First-principles data

r2SCAN+rVV10 gives Pb2SnBr6 (R-3m, rhombohedral) (P = 3 GPa) a (V − V_0)/V_0 of -11.03 %.
PET-OMat-S (machine-learned potential) predicts that ZnTe (P63/mmc, hexagonal) has a volume of 24.2 Å^3/atom. As measured, ZnTe (F-43m) has a volume of 28.08 Å³/atom (diffraction).
vdW-DF2 predicts that Ru2GaP (P4/mmm, tetragonal) has a N(E) within ~0.2 eV of E_F of 0.268 states/eV per atom, a Fermi velocity averaged over the Fermi surface of 6.702 10⁵ m/s, a Voigt–Reuss–Hill shear modulus of 46.80 GPa, a Young's modulus (Voigt–Reuss–Hill average) of 128.1 GPa, an elastic constant C11 of 331.1 GPa and an elastic constant C12 of 67.93 GPa.
rVV10 gives Sb4Se4BrCl3 (P3m1) a hole effective mass (harmonic mean over directions) of 0.785 mₑ, a Voigt–Reuss–Hill shear modulus of 14.36 GPa, a Young's modulus (Voigt–Reuss–Hill average) of 36.70 GPa, an elastic constant C11 of 63.11 GPa, an elastic constant C12 of 20.55 GPa and an elastic constant C13 of 16.03 GPa.
PET-MAD-S 1.6 (machine-learned potential) predicts that TiNbMoCu (F-43m, cubic) (+1% biaxial strain parallel to (001), zero out-of-plane strain) (remark: without LO-TO splitting) has a highest phonon wavenumber at q = 0 (without LO–TO splitting) of 231 1/cm.
r2SCAN meta-GGA predicts that B3N2P (I-4m2, tetragonal) (remark: doubtful) has a hole effective mass (harmonic mean over directions) of 0.283 mₑ.
DFT-LDA gives Bi-I a volume of 34.1 Å^3/atom. When it is measured, the volume is 35.38 Å³/atom (diffraction).
r2SCAN meta-GGA predicts that 3R-CuInO2 (uniaxial strain ε = +0.5% along [0001]) has a volume of 13.8 Å^3/atom. When unstrained CuInO2 (R-3m) is measured, the volume is 13.60 Å³/atom (diffraction).
r2SCAN meta-GGA predicts that BeAg2SiTe4 (I-42m, tetragonal) (remark: without LO-TO splitting) has a highest phonon wavenumber at q = 0 (without LO–TO splitting) of 448 1/cm.
r2SCAN meta-GGA predicts that ZnO (uniaxial strain ε = -1% along [11-20]) has a wavenumber of the lowest-lying optical phonon at the Brillouin zone centre (negative if imaginary) of 90.36 1/cm, a Tr(κ_L)/3 at 300 K of 49.34 W m-1 K-1, a κ_ph(300 K) perpendicular to the c axis of 47.19 W m-1 K-1, a c-axis phonon thermal conductivity κ_ph at T = 300 K of 53.65 W m-1 K-1 and a direction-averaged lattice contribution to the thermal conductivity at 300 K with every element isotopically pure of 54.90 W m-1 K-1. As measured, unstrained ZnO (P63mc) has a thermal conductivity of 60 W/(m K) (300 K) and a thermal conductivity of 54 W/(m K) (single crystal, along c, 300 K). As measured, unstrained ZnO (wurtzite, P63mc) has a thermal conductivity of 60 W/(m K) (in the basal plane).
DFT (PBEsol) predicts that CsRbAu2H6 (I-4m2, tetragonal) has a polycrystalline longitudinal sound velocity of 2.131 km/s, a polycrystalline transverse sound velocity of 1.201 km/s and an elastic-constant Debye temperature T_D of 156.6 K.
r2SCAN+rVV10 gives Sr4Te2Br3Cl (Cm, monoclinic) a ΔH_mix relative to Sr2TeBr2 (P-3m1) and Sr2TeCl2 (P-3m1) of 3.518 meV atom⁻¹.
r2SCAN meta-GGA gives Pb2SiGe3 (Cm) (at 2 GPa) a lattice parameter along the a axis of 13.95 angstrom, a cell parameter along the b axis of 4.224 angstrom, a c of 6.037 angstrom, a mass per unit volume of 6.815 g/cm³, a ⟨d_NN⟩ of 2.483 angstrom and a shortest bond length from Ge to its first coordination sphere of 2.378 angstrom.
optB88-vdW gives Nb2CuC (R-3m, rhombohedral) a volume of 14.0 Å^3/atom.
MACE-MPA-0 (machine-learned potential) predicts that SrMgZnAl2 (I-4m2, tetragonal) has a wavenumber of the lowest-lying optical phonon at the Brillouin zone centre (negative if imaginary) of 90.66 1/cm.
r2SCAN meta-GGA predicts that NaBaAgVSe4 (I-4) has a total magnetic moment per atom of 0.12 μB per atom.
DFT (PBEsol) gives SnSi2CGe2 (I-4m2, tetragonal) an enthalpy of formation of 0.41 eV per atom.
mBJ gives KCdP (P4/nmm, tetragonal) a theoretical lowest direct band-gap energy E_dir of 1.822 eV.
DFT (PBEsol) gives BeZnCd2S2Se2 (Pm) a hole effective mass (harmonic mean over directions) of 0.352 mₑ, a Voigt–Reuss–Hill shear modulus of 24.47 GPa, a Young's modulus (Voigt–Reuss–Hill average) of 65.26 GPa, a maximum zone-centre phonon frequency ω_max of the modelled cell of 547.1 1/cm, a ΔH_mix relative to BeCdSSe (Pmc21) and ZnCdSSe (Pmc21) of 8.484 meV atom⁻¹ and a Poisson's ratio ν_H in the Hill approximation of 0.334.
DFT (PBEsol) gives SnGe5Se5Te (P3m1) (at 0.5 GPa) a wavenumber of the lowest-lying optical phonon at the Brillouin zone centre (negative if imaginary) of 37.57 1/cm.
PBE0 predicts that Cd4ZnS2Se3 (Imm2, orthorhombic) has a theoretical lowest direct band-gap energy E_dir of 2.390 eV.
rVV10 predicts that ZrSeTe (P63mc, hexagonal) (remark: without LO-TO splitting) has a highest phonon wavenumber at q = 0 (without LO–TO splitting) of 224 1/cm.
r2SCAN meta-GGA predicts that Mn5Cu (Cmmm) (remark: doubtful: the cell isn't fully relaxed) has a total magnetic moment per atom of 3.10 μB per atom.
AM05 predicts that RbK3N4F2 (Cm) has a N(E) within ~0.2 eV of E_F of 0.483 states/eV per atom.
PET-OMAD-S (machine-learned potential) predicts that MgZrIrIn (F-43m, cubic) has a Voigt–Reuss–Hill shear modulus of 41.55 GPa, a Young's modulus (Voigt–Reuss–Hill average) of 113.1 GPa, an elastic constant C11 of 152.4 GPa, an elastic constant C12 of 127.0 GPa, an elastic constant C44 of 86.64 GPa and a Poisson's ratio ν_H in the Hill approximation of 0.361.
PET-OMat-S (machine-learned potential) gives In2GaP2Bi (Cm) a compression modulus of 48 GPa.
PET-MAD-S 1.6+D3(BJ) (machine-learned potential) gives InAl3Sb2As2 (Cm, monoclinic) (+1.6% (010) biaxial strain) a wavenumber of the lowest-lying optical phonon at the Brillouin zone centre (negative if imaginary) of 43.72 1/cm.
r2SCAN meta-GGA predicts that Mn3Co4Ge (I4/mmm, tetragonal) (+1.6% biaxial strain parallel to (100), zero out-of-plane strain) has a wavenumber of the lowest-lying optical phonon at the Brillouin zone centre (negative if imaginary) of 166.6 1/cm.
DFT (PBEsol) predicts that Sr2CaSnTe2Se2 (P2/m) (+3.6% shear strain between [001] and [010]) has a strain energy of 3.241 meV atom⁻¹ and a shear stress of 0.929 GPa.
optB86b-vdW predicts that Ta (Im-3m, cubic) (-1.5% (111) biaxial strain) has a volume of 17.7 Å^3/atom. Measurements on unstrained Ta (Im-3m) find a volume of 18.06 Å³/atom (diffraction).
DFT (PBEsol) gives Cs3RbAs4H4 (P1, triclinic) (P = 2 GPa) a wavenumber of the lowest-lying optical phonon at the Brillouin zone centre (negative if imaginary) of 42.99 1/cm.
HSE06 hybrid DFT predicts that Sr2Mg2HfScPt4 (C222, orthorhombic) has a N(E) within ~0.4 eV of E_F of 0.427 states/eV per atom, a Voigt–Reuss–Hill shear modulus of 26.97 GPa, a Young's modulus (Voigt–Reuss–Hill average) of 72.89 GPa, a maximum zone-centre phonon frequency ω_max of the modelled cell of 309.3 1/cm, a Poisson's ratio ν_H in the Hill approximation of 0.351 and a polycrystalline longitudinal sound velocity of 3.612 km/s.